Simulation summary

Q: What does DFT (r2SCAN) give for MoCo5 (Cmmm, orthorhombic) (+1.5% (100) biaxial strain)?
A: The cell volume per atom is 11.5 Å³/atom.

Task: estimate the MACE-MPA-0 (machine-learned potential) result for Cr2NbVO8 (P2/m, monoclinic).
Answer: cell volume per atom 10.8 Å³/atom

Task: estimate the optB88-vdW result for rutile magnesium difluoride (-3% (001) biaxial strain).
Answer: cell volume per atom 10.8 Å³/atom
Measurements on unstrained MgF2 (P42/mnm) find a volume of 10.87 Å³/atom (diffraction).

Task: estimate the DFT (r2SCAN) result for ZrNi2Si2 (I4/mmm, tetragonal).
Answer: cell volume per atom 13.6 Å³/atom
When ZrNi2Si2 (I4/mmm) is measured, the volume is 13.61 Å³/atom (diffraction).

Q: What does DFT (r2SCAN) give for Nb2Os3Sn2 (R3m, rhombohedral) (ε_[0001] = -1%, uniaxial)?
A: The cell volume per atom is 17.8 Å³/atom.

Q: What does DFT-PBEsol give for carbon dioxide (CO2) (P2_1/c, monoclinic)?
A: The cell volume per atom is 7.4 Å³/atom.
In the lab, CO2 (Pa-3) shows a volume of 14.82 Å³/atom (150 K, diffraction).

Q: What does MACE-MPA-0 (machine-learned potential) give for Mg2CuInSe4 (P1, triclinic) (P1 chemical order, 50% hetero-pairs)?
A: The cell volume per atom is 26.2 Å³/atom.

Task: estimate the DFT (r2SCAN) result for SnTi3C2Se2 (P3m1, trigonal) (pressure: 6 GPa).
Answer: cell volume per atom 14.7 Å³/atom